{"formula": "YCu2BiO2Se2", "sg": "P4mm", "case": "La dopant on an Y site, site fraction 1/4", "xc": "HSE06", "calculated widest gap in the density of states around EF [eV]": 1.333, "calculated E_LUMO − E_HOMO [eV]": 1.333}
{"formula": "niobium trisulphide-I", "sg": "P-1", "case": "Cr dopant on a Nb site (site 1 of 2), site fraction 1/8", "xc": "HSE06", "calculated widest gap in the density of states around EF [eV]": 1.090, "calculated E_LUMO − E_HOMO [eV]": 1.090, "net spin magnetisation per cell [μ_B]": 3, "maximum site-projected spin moment [μ_B]": 2.893, "experiment": "undoped NbS3 (P-1): band gap 1.0 eV (photoconduction edge)"}
{"formula": "MgSc2MnO6", "sg": "R-3", "case": "Ca dopant on a Mg site, site fraction 1/4", "xc": "r²SCAN", "calculated widest gap in the density of states around EF [eV]": 2.702, "calculated E_LUMO − E_HOMO [eV]": 2.702}
{"formula": "ZnIn6GeN8", "sg": "Pm", "xc": "PBE0", "calculated widest gap in the density of states around EF [eV]": 1.558, "calculated E_LUMO − E_HOMO [eV]": 1.558}
{"formula": "CaAg2SnS4", "sg": "I-42m", "case": "neutral S-on-Sn antisite, 32-atom cell", "xc": "HSE06", "calculated widest gap in the density of states around EF [eV]": 1.229, "calculated E_LUMO − E_HOMO [eV]": 1.229}
{"formula": "Mn3ZnF8", "sg": "C222", "xc": "r2SCAN+rVV10", "remark": "not the ground state", "calculated widest gap in the density of states around EF [eV]": 1.748, "calculated E_LUMO − E_HOMO [eV]": 1.748}
{"formula": "Bi2Sb4Te9", "sg": "P3m1", "case": "neutral Te vacancy (site 3 of 9), 45-atom cell", "xc": "DD-RSH-CAM", "calculated widest gap in the density of states around EF [eV]": 0.556, "calculated E_LUMO − E_HOMO [eV]": 0.556}
{"formula": "CaCdI4", "sg": "C2/m", "xc": "HSE06+D3(BJ)", "calculated widest gap in the density of states around EF [eV]": 3.307, "calculated E_LUMO − E_HOMO [eV]": 3.307}
{"formula": "Na2H4NiSe2O10", "sg": "P-1", "case": "Te dopant on a Se site, site fraction 1/4", "xc": "HSE06", "calculated widest gap in the density of states around EF [eV]": 4.673, "calculated E_LUMO − E_HOMO [eV]": 4.673, "net spin magnetisation per cell [μ_B]": 4, "maximum site-projected spin moment [μ_B]": 1.771}
{"formula": "GeSi2O6", "sg": "C2/c", "case": "Ga substituting for Ge, 1 in 4", "xc": "PBEsol+D3(BJ)", "calculated widest gap in the density of states around EF [eV]": 4.530, "calculated E_LUMO − E_HOMO [eV]": 0.000}
{"formula": "ordered Ga0.5Al0.5As0.25Sb0.75", "sg": "Pm", "xc": "DD-r2SCANH", "calculated widest gap in the density of states around EF [eV]": 1.022, "calculated E_LUMO − E_HOMO [eV]": 1.022}
{"formula": "Ag2ZnSiO4", "sg": "Pc", "case": "Pb substituting for Si, 1 in 4", "xc": "LDA", "calculated widest gap in the density of states around EF [eV]": 0.673, "calculated E_LUMO − E_HOMO [eV]": 0.084}
{"formula": "K2PbSSe", "sg": "P-1", "xc": "HISS", "calculated widest gap in the density of states around EF [eV]": 1.892, "calculated E_LUMO − E_HOMO [eV]": 1.892}
{"formula": "ordered In0.125Ga0.5Al0.375As", "sg": "Pm", "case": "Cd dopant on a Ga site (site 4 of 4), site fraction 1/16", "xc": "HSE06", "calculated widest gap in the density of states around EF [eV]": 1.487, "calculated E_LUMO − E_HOMO [eV]": 0.000}
{"formula": "Zr2TiSiO8", "sg": "Cmm2", "case": "Hf substituting for Ti, 1 in 4", "xc": "HSE06", "calculated widest gap in the density of states around EF [eV]": 3.901, "calculated E_LUMO − E_HOMO [eV]": 3.901}
{"formula": "BaAg2GeS4", "sg": "I222", "xc": "r2SCANh", "calculated widest gap in the density of states around EF [eV]": 1.681, "calculated E_LUMO − E_HOMO [eV]": 1.681, "experiment": "BaAg2GeS4 (tetragonal, I-42m): band gap 2.12 eV"}
{"formula": "21R-carborundum", "case": "Sn dopant on a Si site (site 1 of 7), x_Sn = 3.57%", "xc": "HSE06", "calculated widest gap in the density of states around EF [eV]": 2.581, "calculated E_LUMO − E_HOMO [eV]": 2.581, "experiment": "undoped SiC (21R, R3m): band gap 2.86 eV (4.2 K, indirect, exciton gap (exciton binding energy not added))"}
{"formula": "ScInGaN3", "sg": "Cc", "case": "Y dopant on a Sc site, site fraction 1/6", "xc": "r²SCAN", "calculated widest gap in the density of states around EF [eV]": 2.387, "calculated E_LUMO − E_HOMO [eV]": 2.387}
{"formula": "Ga3AlSb4", "sg": "P-4m2", "xc": "HSE06", "calculated widest gap in the density of states around EF [eV]": 1.002, "calculated E_LUMO − E_HOMO [eV]": 1.002}
{"formula": "chalcopyrite ZnGeP2", "sg": "I-42d", "case": "Ti substituting for Ge, 1 in 8", "xc": "r2SCAN0", "calculated widest gap in the density of states around EF [eV]": 2.394, "calculated E_LUMO − E_HOMO [eV]": 2.394, "experiment": "undoped ZnGeP2 (chalcopyrite, I-42d): band gap 2.2 eV (298 K)"}
{"formula": "Sr4Bi2O", "sg": "P21/m", "case": "neutral Sr-site vacancy (site 3 of 3), supercell size: 28 atoms", "xc": "DD-PBE0", "calculated widest gap in the density of states around EF [eV]": 0.688, "calculated E_LUMO − E_HOMO [eV]": 0.688}
{"formula": "CdHg5SeTe5", "sg": "P1", "case": "neutral Te-site vacancy (site 1 of 5), supercell size: 24 atoms", "xc": "HSE06", "calculated widest gap in the density of states around EF [eV]": 0.407, "calculated E_LUMO − E_HOMO [eV]": 0.407}
{"formula": "CuB2SnO6", "sg": "P-1", "xc": "DD-RSH-CAM", "remark": "doubtful", "calculated widest gap in the density of states around EF [eV]": 6.248}
{"formula": "ZrSnSe4", "case": "two-dimensional crystal", "xc": "TM", "calculated widest gap in the density of states around EF [eV]": 1.047, "calculated E_LUMO − E_HOMO [eV]": 1.047}
{"formula": "Zn3AsBr2I", "sg": "Pm", "xc": "vdW-DF3-opt2", "calculated widest gap in the density of states around EF [eV]": 1.171, "calculated E_LUMO − E_HOMO [eV]": 1.171}
{"formula": "InAl2BN4", "sg": "P-42m", "case": "neutral Al-on-In antisite, supercell size: 32 atoms", "xc": "HSE06", "calculated widest gap in the density of states around EF [eV]": 3.591, "calculated E_LUMO − E_HOMO [eV]": 3.591}
{"formula": "FrCdCl3", "sg": "Pm-3m", "xc": "r²SCAN", "calculated widest gap in the density of states around EF [eV]": 2.446, "calculated E_LUMO − E_HOMO [eV]": 2.446}
{"formula": "H4CoO2Br2", "sg": "C2/m", "xc": "SOGGA11-X", "remark": "doubtful", "calculated widest gap in the density of states around EF [eV]": 6.545}
{"formula": "CaGeO3 perovskite", "sg": "Pnma", "case": "H substituting for O (5-fold site), 8.33% H", "xc": "HSE06", "calculated widest gap in the density of states around EF [eV]": 3.091, "calculated E_LUMO − E_HOMO [eV]": 0.000}
{"formula": "laitakarite (Bi4Se3)", "xc": "SCAN0", "remark": "doubtful", "calculated widest gap in the density of states around EF [eV]": 0.672, "calculated E_LUMO − E_HOMO [eV]": 0.672}
{"formula": "ordered In0.25Ga0.125Al0.625N", "sg": "Cm", "case": "neutral N-site vacancy (site 8 of 8), supercell size: 32 atoms", "xc": "HSE06", "remark": "doubtful: the run may have ended in a false, metastable or unconverged electronic or spin state", "calculated widest gap in the density of states around EF [eV]": 2.429, "net spin magnetisation per cell [μ_B]": 0.000, "maximum site-projected spin moment [μ_B]": 0.000}
{"formula": "β-YDS", "sg": "C2/m", "case": "Ru dopant on a Si site, x_Ru = 25%", "xc": "PBEsol", "remark": "doubtful", "calculated widest gap in the density of states around EF [eV]": 2.134}